| Compound | Space group | Case | experimental value | Theory | Remark | Result |
|---|---|---|---|---|---|---|
| AuCu5Al2 | I4/mmm | - | - | optPBE-vdW | - | DOS near EF (about ±0.2 eV) 0.328 states/eV per atom |
| CdHf2 | I4/mmm | cell parameters taken from Hf2Sb | - | PBEsol | - | (ρλ)_ab 10.10 10⁻¹⁶ Ω m²; c-axis resistivity–mean free path product 15.03 10⁻¹⁶ Ω m² |
| KNaHOCl | Pm | - | - | r2SCAN | - | mean electronic dielectric constant ε∞ 2.307; directionally averaged long-wavelength refractive index 1.519 |
| PtAl3 | Pm-3m | - | - | PBEsol | without LO-TO splitting | highest optical phonon frequency at Γ 347 cm⁻¹ |
| AlAuLa | P-62m | - | - | WC | - | DOS near EF (about ±0.2 eV) 0.497 states/eV per atom |
| In4GaP3Sb2 | R3m | - | - | r2SCAN | - | volume per atom 28.3 Å^3/atom |
| Cd2NF | I41/amd | - | Cd2NF (alloy, Fm-3m): optical gap = 2.48 eV (298 K, UV-vis diffuse reflectance) | PBEsol+U | - | calculated band-gap energy 0.00 eV |
| ordered SnSe1.25S0.75 | Cm | - | - | SCAN | doubtful: it includes the strain energy of another functional's geometry | formation energy -0.38 eV per atom |